1. orthorhombic tellurium dioxide (No. 43), tin-on-tellurium substitution (Sn_{Te}), under the most favorable growth conditions for the defect: r2SCAN with HSE06 band edges (remark: further charges may be stable) defect formation energy at mid-gap 2.48 eV
2. roquesite (copper indium sulfide), tin-on-indium substitution (Sn_{In}), under the most favorable growth conditions for the defect: r2SCAN with HSE06 band edges defect formation energy ΔHD,q (q = +1, EF = EV) -0.31 eV, defect formation energy ΔHD,q (q = 0, EF = EV) 0.83 eV, defect formation energy ΔHD,q (q = -1, EF = EV) 2.25 eV
3. tetragonal strontium stannate(001) surface (No. 140), terminated by SrO over SnO₂, from the bulk band edges: HSE06 ionisation energy 5.17 eV; vs measured: SrSnO3 (Pnma): ionisation energy 7.923 eV (film, 11 nm, in situ UPS)
4. ilmenite-type magnesium metastannate (No. 148), magnesium vacancy (V_{Mg}): r2SCAN with HSE06 band edges unpaired-spin count for q = -1 1, unpaired-spin count for q = -2 0.00
5. tetragonal As1 O8 Sc2 V1(101) surface (No. 119), terminated by Sc over 2 O, O and OAs, from the bulk band edges: r²SCAN conduction band minimum below the vacuum level 3.48 eV
6. triclinic C₁₀H₁₅CaNO₉P₂(010) surface (No. 2), terminated by 2 H (out of 3 H) over O, H, H (out of 3 H), H₂O₂, H, C₂H and C₄HO₄, from the bulk band edges: r2SCAN+rVV10 conduction band minimum below the vacuum level 2.57 eV
7. cubic O4 Sc2 Zn1 (No. 227), nitrogen-on-oxygen substitution (N_{O}), under the most favorable growth conditions for the defect: r2SCAN with HSE06 band edges defect formation energy ΔHD,q (q = +1, EF = EV) 1.66 eV, defect formation energy ΔHD,q (q = 0, EF = EV) 3.15 eV, defect formation energy ΔHD,q (q = -1, EF = EV) 5.21 eV
8. trigonal Al1 Ge1 O3 (No. 162), aluminum vacancy (V_{Al}): HSE06 transition level ε(-2/-3) measured from the VBM 2.15 eV, transition level ε(-2/-3) measured down from the CBM 2.88 eV
9. tetragonal Ba1 Mg2 P2(001) surface (No. 139), terminated by half a plane of Ba over P, from the bulk band edges: HSE06 conduction band minimum below the vacuum level 0.78 eV
10. monoclinic S1 Se1 Si1 (No. 12), phosphorus-on-silicon substitution (P_{Si}), under the most favorable growth conditions for the defect: r2SCAN+rVV10 with HSE06 band edges defect formation energy ΔHD,q (q = +1, EF = EV) -0.36 eV, defect formation energy ΔHD,q (q = 0, EF = EV) 1.16 eV, defect formation energy ΔHD,q (q = -1, EF = EV) 3.15 eV
11. orthorhombic Hg2 Mg1 S3(100) surface (No. 36), terminated by HgS over MgS, from the bulk band edges: r2SCAN+rVV10 conduction band minimum below the vacuum level 4.97 eV
12. tetragonal Pb3 Sn1 Te4(111) surface (No. 123), terminated by half a plane of SnTe over PbTe, from the bulk band edges: r2SCAN+rVV10 ionisation energy 4.29 eV
13. zinc-blende GaN (F-43m), Ga vacancy: r2SCAN with HSE06 band edges unpaired-spin count for q = +3 0.00, unpaired-spin count for q = +1 0.00, unpaired-spin count for q = 0 3, unpaired-spin count for q = -1 2, unpaired-spin count for q = -2 1, unpaired-spin count for q = -3 0.00
14. Gd₀.₇₅Ca₀.₂₅TiO₃ (No. 62), random-alloy phase: r2SCAN+U average sphere-integrated spin moment magnitude per Gd atom 6.83 μB, average sphere-integrated spin moment magnitude per Ti atom 0.50 μB
15. hexagonal tungsten disulfide (No. 194): r2SCAN+rVV10 energy of exfoliation 22.6 meV/Å^2, exfoliation energy E_exf 65 meV per atom, ionization potential (IP) of the isolated layer 5.96 eV, monolayer electron affinity 3.99 eV
16. fergusonite lutetium niobate (No. 15), zirconium-on-lutetium substitution (Zr_{Lu}): r2SCAN with HSE06 band edges (remark: further charges may be stable) ZPL energy for hole capture by the 0 charge state 4.24 eV, Franck–Condon relaxation energy on hole trapping by the 0 charge state 0.85 eV, average vibrational quantum for hole capture by a center of charge 0 78 meV, lower limit of the Huang-Rhys parameter for hole capture at q = 0 10.8, classical activation energy for non-radiative capture of a hole by the defect with charge 0 3.40 eV, emission maximum assuming radiative hole capture by a center of charge 0 3.39 eV
17. monoclinic Ba1 Ir2 Si2(100) surface (No. 14), terminated by Si over Ir: r²SCAN surface energy 1.35 J/m2
18. α-germanium nitride, hydrogen interstitial defect (Hᵢ): HSE06 transition level ε(+1/-1) measured from the VBM 3.39 eV, transition level ε(+1/-1) measured down from the CBM 0.41 eV
19. monoclinic Se2 Te1 Zn3 (No. 9), nitrogen-on-selenium substitution (N_{Se}), Wyckoff site 4a, x = 0.39, y = 0.25, z = 0.63: HSE06 transition level ε(0/-1) measured from the VBM 0.06 eV, transition level ε(0/-1) measured down from the CBM 2.21 eV
20. monoclinic Na2 Se3 Zr1 (No. 12), neutral sodium vacancy (V_{Na}), 2a site (0, 0, 0), Na-rich conditions: r²SCAN E_form 3.16 eV
21. ZnSnSb₀.₅P₁.₅ (No. 122), random-alloy phase: r2SCAN+rVV10 formation energy per atom -0.19 eV per atom
22. Hg2CdS3 (Cc), (010) surface, ending in Hg2S2 over HgCdS2 and, on the other side, ending in HgCdS2 over HgCdS2: r2SCAN+rVV10 average surface energy 0.42 J/m2, mean tensile surface stress τ (in-plane average) 0.2 N/m
23. trigonal Mg2 P2 Zn1 (No. 156), zinc on the phosphorus site (Zn_{P}), Wyckoff position 1a at (0, 0, 0.61), chemical potentials most favourable to the defect: r2SCAN with HSE06 band edges (remark: further charges may be stable) defect formation energy ΔHD,q (q = +3, EF = EV) 0.46 eV, defect formation energy ΔHD,q (q = +2, EF = EV) 1.02 eV, defect formation energy ΔHD,q (q = +1, EF = EV) 1.45 eV, defect formation energy ΔHD,q (q = 0, EF = EV) 2.25 eV, defect formation energy ΔHD,q (q = -1, EF = EV) 3.22 eV, defect formation energy ΔHD,q (q = -2, EF = EV) 4.55 eV
24. SrCu2O4 (I41/a), Cl on O's site: r2SCAN with HSE06 band edges unpaired-spin count for q = +1 0.00, unpaired-spin count for q = 0 1
25. cubic Cu1 Hf1 In1 Ni1(111) surface (No. 216), terminated by half a plane of In over Ni: r²SCAN E_vac − EF 4.58 eV
26. monoclinic Ca9 Cd1 O10 (No. 12), nitrogen-on-oxygen substitution (N_{O}), 4i site at (0.25, 0, 0.75): HSE06 transition level ε(0/-1) measured from the VBM 2.25 eV, transition level ε(0/-1) measured down from the CBM 2.84 eV
27. cubic rubidium fluorosilicate(110) surface (No. 225), terminated by 2 F over Rb₂SiF₂: r²SCAN calculated surface gap 7.70 eV
28. orthorhombic Ca2 Co1 Rh1 Sn4(010) surface (No. 38), terminated by Ca2 Co1 Rh1 Sn4 over Ca2 Co1 Rh1 Sn4: r²SCAN surface energy 1.03 J/m2
29. monoclinic Bi2 Ca1 O4 (No. 15), calcium on the bismuth site (Ca_{Bi}), Wyckoff position 8f (0.08, 0.26, 0.99): r2SCAN with HSE06 band edges transition level ε(0/-1) measured from the VBM 0.95 eV, transition level ε(0/-1) measured down from the CBM 2.71 eV
30. lithium niobate-type zinc metagermanate, oxygen interstitial (Oᵢ): r2SCAN with HSE06 band edges transition level ε(+2/+1) measured from the VBM 0.71 eV, transition level ε(+2/+1) measured down from the CBM 2.96 eV, transition level ε(+1/0) measured from the VBM 1.06 eV, transition level ε(+1/0) measured down from the CBM 2.62 eV, transition level ε(0/-2) measured from the VBM 3.20 eV, transition level ε(0/-2) measured down from the CBM 0.48 eV
31. cubic Ba1 F7 Ta1 (No. 205): r2SCAN with HSE06 band edges (remark: only lower bounds) n-type pinning energy below the conduction band minimum 0.39 eV
32. tetragonal Bi4 F2 O1 Sr8(101) surface (No. 139), terminated by half a plane of SrO over Sr: r2SCAN+rVV10 offset of occupied surface levels above the VB edge 0.16 eV, empty surface state depth below EC 0.30 eV, mean of the two principal surface stresses (tension positive) 0.2 N/m